Comparing methods with experiment: formation energy

MgCl2·2H2O (C2/m): calculated: rev-vdW-DF2 -1.421 eV/atom; r2SCAN+D3(BJ) -1.504 eV/atom; GGA-PBEsol -1.422 eV/atom; r2SCAN+rVV10 -1.512 eV/atom; r²SCAN -1.47 eV/atom | measured: -1280 kJ/mol for MgH4(ClO)2, or -1.474 eV/atom (formation enthalpy, 298.15 K, solution calorimetry); -305.86 kcal/mol for MgCl2(H2O)2, or -1.4737 eV/atom (formation enthalpy, 298 K); -1279.1 kJ/mol for MgCl2(H2O)2, or -1.473 eV/atom (formation enthalpy, 298 K)
Lu5Ge3 (P63/mcm): calculated: HSE06 -0.86 eV/atom; PBE0 -0.863 eV/atom; LDA -0.833 eV/atom; GGA-PBE -0.771 eV/atom; r²SCAN -0.871 eV/atom | measured: -745 kJ/mol, or -0.965 eV per atom (formation enthalpy, give or take 0.023, at 298 K); -744.8 kJ/mol, or -0.9649 eV/atom (formation enthalpy, 298.15 K)
CoSeO3·2H2O (P21/c): calculated: r2SCAN+U -1.113 eV/atom | measured: -1115.6 kJ/mol for CoSeO3(H2O)2, or -1.0511 eV/atom (formation enthalpy, single crystal, 298.15 K, solution calorimetry)
α-PdSn2: calculated: GGA-PBEsol -0.426 eV/atom; LDA -0.428 eV/atom; r²SCAN -0.33 eV/atom; HSE06+D3 -0.52 eV/atom; PBE0 -0.435 eV/atom | measured: -150 kJ/mol, or -0.518 eV per atom (formation enthalpy, at 300 K, by direct drop calorimetry)